{"compound": "monoclinic Hf2Ta3", "space_group": "C2/m, No. 12", "system": "(001) face, 8.7 Å film", "method": "PBEsol", "remark": "doubtful: it includes the strain energy of another functional's geometry", "surface energy [J/m2]": 2.40}
{"compound": "clinocervantite (SbO2)", "system": "(001) face, 11.7 Å film", "method": "PBE", "remark": "doubtful: it includes the strain energy of another functional's geometry", "surface energy [J/m2]": 1.28}
{"compound": "rock-salt ScN", "space_group": "Fm-3m", "system": "(001) surface, 11.3 Å film", "method": "WC", "surface energy [J/m2]": 1.35}
{"compound": "Pb4HfZrTi2O12", "space_group": "I4mm", "method": "LDA+U", "hole mass (harmonic mean over directions) [m_e]": 0.500, "energy of mixing from Pb2ZrTiO6 and Pb2HfTiO6 in the P4mm structure [meV/atom]": 0.146}
{"compound": "cubic RbCl", "space_group": "Pm-3m, No. 221", "system": "(110) face, 16.5 Å film", "method": "PBEsol", "surface energy [J/m2]": 0.19}
{"compound": "tetragonal ordered Ge0.5Si0.5O2", "space_group": "P-42_1m, No. 113", "system": "(001) face, 16.7 Å film", "method": "LDA", "remark": "doubtful: it includes the strain energy of another functional's geometry", "surface energy [J/m2]": 2.96}
{"compound": "ScZr2C3", "space_group": "I4/mmm", "method": "LDA", "volume [Å³/atom]": 12.3}
{"compound": "tetragonal ordered Hf0.5Ti0.5N", "space_group": "P4/mmm, No. 123", "system": "(110) face, 8.7 Å film", "method": "LDA", "work function [eV]": 2.66}
{"compound": "InGaPAs", "space_group": "Pmc21", "method": "PET-MAD-S 1.6+D3(BJ) (machine-learned potential)", "formation energy [eV/atom]": -0.40}
{"compound": "orthorhombic ordered Cd0.5Hg0.5S", "space_group": "Pca2_1, No. 29", "system": "(100) face, 3.6 Å film", "method": "PBE", "remark": "doubtful: it includes the strain energy of another functional's geometry", "surface energy [J/m2]": 0.17}
{"compound": "monoclinic Sb2Se3", "space_group": "C2/m, No. 12", "method": "PBE+D3(BJ)", "volume [Å³/atom]": 26.2, "measured": "Sb2Se3 (Pnma): volume 27.09 Å³/atom (diffraction)"}
{"compound": "hexagonal ordered W0.5Mo0.5N", "space_group": "P6_3/mmc, No. 194", "system": "(11-20) face, 7.0 Å film", "method": "LDA", "work function [eV]": 4.69}